{"compound": "GaAlN2", "space_group": "R3m", "method": "PBEsol", "volume per atom [Å³ per atom]": 10.9}
{"compound": "Sn2GeSe3", "space_group": "P3m1", "system": "+0.8% biaxial strain in the (11-20) plane", "method": "MACE-MPA-0 (machine-learned potential)", "volume per atom [Å³ per atom]": 26.1}
{"compound": "MoIr2Si2", "space_group": "P-3m1", "method": "r2SCAN", "volume per atom [Å³ per atom]": 14.7}
{"compound": "SnCd5Se5Te", "space_group": "P3m1", "method": "PBEsol", "volume per atom [Å³ per atom]": 23.6}
{"compound": "CaMgSi2P4", "space_group": "I-4", "method": "r2SCAN", "volume per atom [Å³ per atom]": 21.2}
{"compound": "Ga4BiSb3", "space_group": "P-43m", "method": "LDA", "volume per atom [Å³ per atom]": 28.4}
{"compound": "Pb4SSe2Te", "space_group": "P4/mmm", "method": "r2SCAN", "volume per atom [Å³ per atom]": 30.2}
{"compound": "HfNb2Mo3N6", "space_group": "P312", "method": "r²SCAN-L", "volume per atom [Å³ per atom]": 10.6}
{"compound": "MgZn5CdS7", "space_group": "Cm", "method": "PBEsol", "volume per atom [Å³ per atom]": 20.4}
{"compound": "FrCs3Br4", "space_group": "Cmmm", "system": "-2.25% biaxial strain in the (010) plane", "method": "PET-MAD-S 1.6+D3(BJ) (machine-learned potential)", "volume per atom [Å³ per atom]": 46.6}
{"compound": "Al3NPAs", "space_group": "Imm2", "method": "PBEsol", "volume per atom [Å³ per atom]": 17.0}
{"compound": "Sn4SiGe3", "space_group": "Pmm2", "method": "SOGGA", "volume per atom [Å³ per atom]": 27.7}
{"compound": "Ba3MgO", "space_group": "Pm-3m", "system": "+1% biaxial strain in the (001) plane", "method": "PBEsol", "volume per atom [Å³ per atom]": 33.5}
{"compound": "AgAuSn", "space_group": "I4mm", "method": "PBEsol", "volume per atom [Å³ per atom]": 19.3}
{"compound": "Hg4Se3Te", "space_group": "R-3m", "method": "r2SCAN", "volume per atom [Å³ per atom]": 24.7}
{"compound": "NaSrIrH6", "space_group": "P3m1", "method": "r²SCAN+rVV10", "volume per atom [Å³ per atom]": 11.1}
{"compound": "Heusler MgNi2In", "space_group": "Fm-3m", "method": "PBEsol", "volume per atom [Å³ per atom]": 14.2}
{"compound": "Nb3TeSe8", "space_group": "C2/m", "method": "r²SCAN+D3(BJ)", "volume per atom [Å³ per atom]": 23.4}
{"compound": "ZnPd2In", "space_group": "Fm-3m", "method": "rVV10", "volume per atom [Å³ per atom]": 16.6}
{"compound": "Na2LiRhH6", "space_group": "P-3m1", "system": "+0.8% biaxial strain in the (0001) plane", "method": "HSE06", "volume per atom [Å³ per atom]": 11.9}
{"compound": "MgSiO3", "space_group": "P21/m", "method": "HSE06+D3", "volume per atom [Å³ per atom]": 11.2, "lab value": "MgSiO3 (Pbca): volume = 10.40 Å³/atom (diffraction)"}
{"compound": "RbScTe2", "space_group": "P63/mmc", "method": "MACE-MPA-0 (machine-learned potential)", "volume per atom [Å³ per atom]": 34.8}
{"compound": "MgHfPd2", "space_group": "P4/mmm", "method": "OFR2", "volume per atom [Å³ per atom]": 17.0}
{"compound": "anhydrous beryllium sulfate (BeSO4)", "space_group": "I-4", "method": "MS2", "volume per atom [Å³ per atom]": 11.7, "lab value": "volume = 11.59 Å³/atom (diffraction)"}